According to GGA-PBEsol, As$_4$Li$_6$LuY (C2/m) has a volume of 16.7 Å³/atom. At the GGA-PBEsol level, Mg$_2$O$_3$Zn (I4/mmm) (at p = 16 GPa) shows a volume of 8.8 Å³/atom. At the SevenNet-l3i5 (machine-learned potential) level, WCu4Al3 (I4/mmm) shows a volume of 13.4 Å³/atom. According to HISS, FeCo4 (I4/m) (remark: doubtful: it relaxed to a cell whose proportions differ from the given one's by over 8%) has a volume of 12.3 Å³/atom. According to r²SCAN, Ga3AlPAs3 (R3m) (+1.2% biaxial strain in the (11-20) plane) has a volume of 22.5 Å³/atom. At the r²SCAN level, AgBi$_3$O$_6$ (P2/m) shows a volume of 15.3 Å³/atom. At the PET-MAD-S 1.6+D3(BJ) (machine-learned potential) level, ScInSe3 (P21/m) shows a volume of 27.1 Å³/atom. According to GGA-PBEsol, Rb2MgGeTe4 (I-42m) (+0.8% biaxial strain in the (100) plane) has a volume of 34.3 Å³/atom. At the r²SCAN level, Cu$_2$PbSe$_2$Te (Imm2) shows a volume of 26.0 Å³/atom. According to HSE06, cesium hexafluoroosmate(V) (R$\bar{3}$) (+1.5% axial strain in the [1$\bar{1}$00] direction) (remark: doubtful: two programs disagree under PBEsol) has a volume of 19.9 Å³/atom. At the PBEsol+D3(BJ) level, cotunnite-type cadmium fluoride shows a volume of 11.8 Å³/atom. Experimentally, CdF2 (Fm-3m) has a volume of 13.03 Å³/atom (diffraction). According to HISS, Hf2ZrGa3 (Cmmm) (+2.25% biaxial strain in the (001) plane) has a volume of 18.7 Å³/atom. At the rVV10 level, ordered Cd$_{0.5}$Hg$_{0.5}$O (Pmmn) shows a volume of 14.4 Å³/atom. In experiments on Cd0.5Hg0.5O (C2/m), the volume is 15.04 Å³/atom (diffraction). At the rVV10 level, Sn3S4Se2 (C2/m) (-4.5% uniaxial strain along [010]) shows a volume of 24.4 Å³/atom. At the SevenNet-l3i5 (machine-learned potential) level, NbTiN (P4/nmm) shows a volume of 13.2 Å³/atom. According to BEEF-vdW, AgLu$_2$Sc$_3$Se$_8$ (R3m) has a volume of 27.3 Å³/atom. At the MS-PBEl level, SrPt2B2C (I4/mmm) shows a volume of 13.4 Å³/atom. According to SevenNet-l3i5 (machine-learned potential), IrAg2Cu3 (P2/m) has a volume of 14.4 Å³/atom. According to PET-OMat-S (machine-learned potential), CdSe$_3$Zn$_2$ (P3m1) (at p = 1.5 GPa) has a volume of 24.9 Å³/atom. According to SevenNet-l3i5 (machine-learned potential), AgAu$_2$CaZn$_2$ (P$\bar{3}$m1) has a volume of 19.5 Å³/atom. At the r²SCAN level, ordered Mg$_{0.5}$Zn$_{0.5}$O (R3m) (at p = 2 GPa) shows a volume of 11.7 Å³/atom. At the HSE06 level, B$_3$InP$_3$Sb (R3m) shows a volume of 16.3 Å³/atom. According to Tersoff (force field), GeSi$_2$ (I4$_1$/amd) (+2% axial strain in the [100] direction) has a volume of 21.1 Å³/atom. According to r²SCAN, AlBN2 (Pmn21) (at 12 GPa) has a volume of 7.7 Å³/atom.